{"compound": "AlB2-type chromium diboride", "space_group": "P6/mmm", "system": "(11-20) biaxial strain, ε = +0.75%", "method": "DFT-PBEsol", "volume [A^3/atom]": 7.4, "observed": "unstrained CrB2 (P6/mmm): volume = 7.82 Å³/atom (diffraction)"}
{"compound": "Y3PdAl3Si2", "space_group": "P-62m", "method": "DFT-HSE06", "calculated energy gap [eV]": 0.00}
{"compound": "NaLi₅Cl₃Br₃", "space_group": "P1", "method": "BEEF-vdW", "electron band mass [m_e]": 0.48}
{"compound": "cesium azide", "space_group": "P4/mmm", "method": "DFT-PBEsol", "enthalpy of formation [eV atom⁻¹]": -0.25, "observed": "CsN3 (I4/mcm): formation enthalpy = -9.92 kJ/mol"}
{"compound": "aluminum nitride", "space_group": "Fm-3m", "system": "(110) biaxial strain, ε = -2%", "method": "DFT-PBEsol", "minimum optical phonon frequency ω_min at the Γ point (imaginary modes negative) [cm⁻¹]": 485.3, "mean high-frequency relative permittivity": 5.052, "average lattice thermal conductivity at 300 K [W/(m K)]": 106.6, "isotropic average of the lattice thermal conductivity tensor at 300 K in the absence of isotopic disorder [W/(m K)]": 106.7, "n_∞ (orientational average)": 2.248, "observed": "unstrained AlN (P63mc): electronic permittivity = 4.6, thermal conductivity = 285 W/(m K) (300 K), refractive index = 2.1"}
{"compound": "Cu₁₀InSn", "space_group": "C2/m", "method": "DFT-HSE06", "volume [A^3/atom]": 13.6}
{"compound": "Sc6Zn2Al3In", "space_group": "I4mm", "method": "PET-MAD-S 1.6 (machine-learned potential)", "enthalpy of formation [eV atom⁻¹]": -0.48}
{"compound": "Co₂Al₂GaSi", "space_group": "Imma", "method": "MACE-MPA-0 (machine-learned potential)", "remark": "without LO-TO splitting", "highest phonon wavenumber at q = 0 (without LO–TO splitting) [cm⁻¹]": 375}
{"compound": "Na₂RhO₂F", "space_group": "P-3m1", "method": "DFT-PBEsol", "total (electronic + ionic) dielectric constant": 8.3}
{"compound": "Mg₂Pb₂SnS₅", "space_group": "R3m", "system": "at a pressure of 4 GPa", "method": "DFT-HSE06", "volume [A^3/atom]": 21.3}
{"compound": "Nb₂V₃Al", "space_group": "R-3m", "system": "(11-20) biaxial strain, ε = +1.2%", "method": "DFT-PBEsol", "average DOS within approximately ±0.2 eV of the Fermi level [states/eV per atom]": 1.014, "E_strained − E_unstrained [meV per atom]": 3.454, "average in-plane normal stress (+ tensile, − compressive) [GPa]": 3.003}
{"compound": "Al₃As₂Sb", "space_group": "Imm2", "system": "(010) biaxial strain, ε = +4.5%", "method": "DFT-PBEsol", "remark": "without LO-TO splitting", "highest phonon wavenumber at q = 0 (without LO–TO splitting) [cm⁻¹]": 329}
{"compound": "AgAl3", "space_group": "C2/c", "system": "on the lattice of CuAl3", "method": "DFT-PBEsol", "electron-phonon coupling constant λ": 0.358, "electronic MFP λ_e (T = 300 K) [nm]": 14.58}
{"compound": "Cd₂HgMg₂S₅", "space_group": "R3m", "method": "DFT-r2SCAN", "reciprocal of the direction-averaged inverse hole effective mass [m_e]": 0.472}
{"compound": "ZrTaNiSi₃", "space_group": "Amm2", "method": "PET-OMat-S (machine-learned potential)", "volume [A^3/atom]": 15.6}
{"compound": "Ir₂ZnAl", "space_group": "P4/mmm", "method": "DFT-PBEsol", "enthalpy of formation [eV atom⁻¹]": -0.58}
{"compound": "Cs₂KInBr₂Cl₂", "space_group": "P2/m", "method": "DFT-PBEsol", "electron band mass [m_e]": 0.65}
{"compound": "Nb₆Cd₃Ag", "space_group": "Amm2", "method": "PET-MAD-S 1.6 (machine-learned potential)", "Debye temperature from elastic constants [K]": 275.1}
{"compound": "Ti₅VC₃", "space_group": "P31m", "method": "HSEsol", "volume [A^3/atom]": 12.3}
{"compound": "TiGeSi", "space_group": "Imm2", "method": "MACE-MPA-0 (machine-learned potential)", "remark": "doubtful: it relaxed to a cell whose proportions differ from the given one's by over 8%", "enthalpy of formation [eV atom⁻¹]": -0.32}
{"compound": "Sc₆Sn₂O", "space_group": "Fm-3m", "method": "DFT-HSE06", "volume [A^3/atom]": 19.9}
{"compound": "RaAu2I6", "space_group": "I4/mmm", "method": "DFT-PBEsol", "K_0 [GPa]": 31}
{"compound": "Sc₄Sb₃S", "space_group": "Cmmm", "method": "MACE-MPA-0 (machine-learned potential)", "volume [A^3/atom]": 23.7}
{"compound": "Ga₂Hf₂O₇", "space_group": "C2/m", "method": "DFT-PBEsol", "reciprocal of the direction-averaged inverse hole effective mass [m_e]": 1.692}